{"formula": "Ge4 Ta3 Ti1 Zr4", "sg": "#121", "xc": "HSE06", "V/N [Å³/atom]": 18.4}
{"formula": "Al1 Co1 Ru1 Zr1", "sg": "#216", "xc": "PET-OMat-S (machine-learned potential)", "V/N [Å³/atom]": 14.7}
{"formula": "Na2Pb2S3", "sg": "C2/m", "xc": "r2SCAN+rVV10+SOC", "V/N [Å³/atom]": 27.9}
{"formula": "KNbO3 (potassium niobate)", "sg": "#38", "xc": "PBEsol", "V/N [Å³/atom]": 12.8, "experimental value": "volume = 12.94 Å³/atom (diffraction)"}
{"formula": "chalcostibite copper antimony disulfide", "sg": "#62", "xc": "PET-MAD-S 1.6 (machine-learned potential)", "V/N [Å³/atom]": 20.9, "experimental value": "volume = 20.69 Å³/atom (diffraction)"}
{"formula": "Au5Sn", "sg": "R32", "xc": "OFR2", "V/N [Å³/atom]": 18.0, "experimental value": "volume = 17.88 Å³/atom (diffraction)"}
{"formula": "Ir1 Mg1 Pb1 Sc1", "sg": "#216", "xc": "MS0", "V/N [Å³/atom]": 18.4}
{"formula": "Ag5 Co1", "sg": "#65", "xc": "HSEsol", "remark": "not the ground state", "V/N [Å³/atom]": 16.2}
{"formula": "Cu1 Nb3 Ru4", "sg": "#139", "case": "-1.2% biaxial strain in the (001) plane", "xc": "SevenNet-l3i5 (machine-learned potential)", "V/N [Å³/atom]": 15.3}
{"formula": "Li1 S1 Se1 Tl1", "sg": "#9", "xc": "r2SCAN", "V/N [Å³/atom]": 25.5}
{"formula": "beta-GaS", "sg": "P63/mmc", "xc": "rVV10", "V/N [Å³/atom]": 22.3, "experimental value": "volume = 21.57 Å³/atom (diffraction)"}
{"formula": "ThNBr (thorium nitride bromide)", "sg": "#129", "case": "-1% biaxial strain in the (001) plane", "xc": "r2SCAN", "V/N [Å³/atom]": 22.8}